- VSe, (112̄0) slab, ~7 Å thick, outermost Se replaced by P: GGA-PBE DOS within ~0.4 eV of EF 1.075 states/eV per atom, spin polarisation near the Fermi level 49.82 %, maximum spin magnetic moment on a single atom 1.464 μ_B
- (110) rock-salt HfC surface (space group Fm3̄m), thickness t = 9.7 Å: DFT-LDA surface formation energy 4.1 J m-2 [observed: HfC (phase not stated): mean surface energy = 1.825 J/m² (1773 K, multiphase equilibrium)]
- C49 HfSi2 (space group Cmcm): GGA-PBEsol unit-cell edge length a 3.659 Å, cell length b 14.39 Å, length of lattice vector c 3.642 Å, volumetric mass density 8.125 g/cm3, avg. NN distance rNN 2.558 Å, min. internuclear distance 2.414 Å [observed: a = 3.672, b = 14.57, c = 3.641 Å (diffraction, on the paper's own axes), density = 8.03 g/cm³ (theoretical density)]
- HgZnF4 (space group Cmmm), (100) surface, 10.5 Å film: PBEsol+D3(BJ) surface formation energy 0.7 J m-2